johachidolite (CaAlB3O7): theory against experiment

Density
- expt.: 3.44 g/cm³ (johachidolite, calculated from X-ray cell)
- expt.: 3.37 g/cm³ (johachidolite, measured specific gravity)
- calculated, r2SCAN: 3.45 g/cm³
- calculated, HSE06: 3.46 g/cm³
- calculated, r2SCANh: 3.47 g/cm³

Volume
- expt.: 8.51 Å³/atom (diffraction)
- expt.: 8.51 Å³/atom (diffraction)
- calculated, HSE06: 8.46 Å³/atom
- calculated, r2SCAN: 8.49 Å³/atom
- calculated, r2SCANh: 8.43 Å³/atom